First-principles data

BaIn₂Sb₄ in Pnma / DFT-r2SCAN / D_calc 6.07 g/cc / energy above the lowest-energy combination of other phases 18 meV/atom / atomization energy per atom 2.94 eV per atom [experimental value: density = 6.327 g/cm³ (orthorhombic, calculated from lattice parameters)]
Mg₂GaPN₄ in Pmn2₁ / r2SCAN+rVV10 / D_calc 3.90 g/cc / energy above the lowest-energy combination of other phases 35 meV/atom / atomization energy per atom 4.70 eV per atom
Sc₃SiN in Cmcm / DFT-r2SCAN / formation enthalpy -1.24 eV per atom
MgMnTe2 in P-4m2, temperature: 300 / Boltzmann equation in the hybrid HSE06 / average phonon broadening relative to mode frequency at 300 K from the BTE with the HSE06 hybrid functional 0.99 % / coherence (tunnelling) conductivity normalised to total κL at 300 K (HSE06 + BTE) 0.42 %
rhombohedral Th₂Fe₇ in R3̄m / DFT-PBEsol / average phonon-limited current spin polarization 15 % / maximum spin polarization of the phonon-limited current over all directions 52 % / magnitude of the mean phonon-limited current spin polarization 15 % / phonon contribution to the resistivity at T = 300 K along the best-conducting axis 112.09 uOhm cm
Ca₄MnFe₃O₁₀ in P2₁/c / r2SCAN+U / formation enthalpy -2.50 eV per atom
MgMnSi in P4/nmm / DFT-r2SCAN / D_calc 3.56 g/cc / energy above the lowest-energy combination of other phases 33 meV/atom / atomization energy per atom 3.45 eV per atom / density of states at the Fermi level 0.39 per eV per atom
Li₂WS₄ in I4̄2m / PBEsol, with HSE06's band energies / weighted electron mobility μ(m*_DOS/me)^(3/2) 42 cm²/(V s) / electron mobility μn parallel to c (tetragonal, trigonal or hexagonal symmetry) 67 cm²/(V s)
rhabdophane-type YPO₄ / DFT-r2SCAN / calculated Eg 6.18 eV [experimental value: YPO4 (I41/amd): optical gap = 8.55 eV (powder, 7 K, exciton peak in VUV luminescence excitation spectrum)]
MgCo₂Mn₂O₈ in Imm2 / DFT-r2SCAN / calculated Eg 1.28 eV
Zr₃FeCo₈ in R3m / DFT-r2SCAN / D_calc 8.29 g/cc / energy above the lowest-energy combination of other phases 53 meV/atom / atomization energy per atom 5.14 eV per atom / density of states at the Fermi level 0.67 per eV per atom
BaAg₂MnV₂O₈(011̄2) slab in P3̄ / r2SCAN+U / γ_surf 0.63 J m-2